DFT results

LiRh2Pb (Fm-3m) by DFT-r2SCAN -> atomic volume 15.4 Å3/atom
In2O3 (Pnma, No. 62) by DFT-r2SCAN -> atomic volume 11.9 Å3/atom; vs experiment: In2O3 (R-3c): volume = 12.61 Å³/atom (diffraction)
MnFeGe (P-3m1, No. 164) by DFT-r2SCAN -> atomic volume 13.1 Å3/atom
CsCoAlO4 (Pna21) by DFT-r2SCAN -> atomic volume 17.6 Å3/atom
Ti15Ga2Sn3 (Cm, No. 8) by DFT-PBE -> atomic volume 17.4 Å3/atom
Fe3SbO6 (P1, No. 1) by r2SCAN+U -> atomic volume 11.1 Å3/atom
CdIBr (R-3, No. 148) by DFT-PBE -> atomic volume 51.2 Å3/atom
SrCuSF (P4/nmm, No. 129) by r2SCAN+rVV10 -> atomic volume 16.5 Å3/atom; vs experiment: volume = 16.94 Å³/atom (diffraction)
NiPdPt2O6 (Cmmm, No. 65) by DFT-r2SCAN -> atomic volume 11.1 Å3/atom
K4Cu3O6 (C2/m, No. 12) by DFT-r2SCAN -> atomic volume 17.0 Å3/atom
LaOBr (P4/nmm) by DFT-r2SCAN -> atomic volume 21.9 Å3/atom; vs experiment: volume = 21.31 Å³/atom (diffraction)
Li2Hg2O3 (Fmm2), no spin by DFT-r2SCAN -> atomic volume 14.9 Å3/atom
Rh2CuIn (P4/mmm), no spin by DFT-r2SCAN -> atomic volume 14.6 Å3/atom
KTaS5 (C2221) by r2SCAN+rVV10 -> atomic volume 24.7 Å3/atom; vs experiment: KTaS5 (P21/c): volume = 23.05 Å³/atom (diffraction)
BaNiS2 (P4/nmm) by DFT-PBEsol -> atomic volume 20.6 Å3/atom; vs experiment: volume = 21.82 Å³/atom (diffraction)
HfNbTe (P4/nmm) by r2SCAN+D4 -> atomic volume 23.4 Å3/atom
SbNS2F6 (C2/m, No. 12) by rev-vdW-DF2 -> atomic volume 16.9 Å3/atom
BaPb2CoO5 (I4/mcm) by DFT-r2SCAN -> atomic volume 15.7 Å3/atom
NpGa6 (P4bm, No. 100) by DFT-r2SCAN -> atomic volume 19.4 Å3/atom
MgRuRhBi (F-43m, No. 216) by DFT-r2SCAN -> atomic volume 16.6 Å3/atom
Cs2HgSnTe4 (I-42m, No. 121) by DFT-r2SCAN -> atomic volume 40.6 Å3/atom
Ca2CuFeO3Se (P4/nmm) by DFT-r2SCAN -> atomic volume 14.1 Å3/atom
WAl4 (Cm, No. 8) by DFT-r2SCAN -> atomic volume 15.8 Å3/atom
PdAsP (P213, No. 198) by DFT-r2SCAN -> atomic volume 17.0 Å3/atom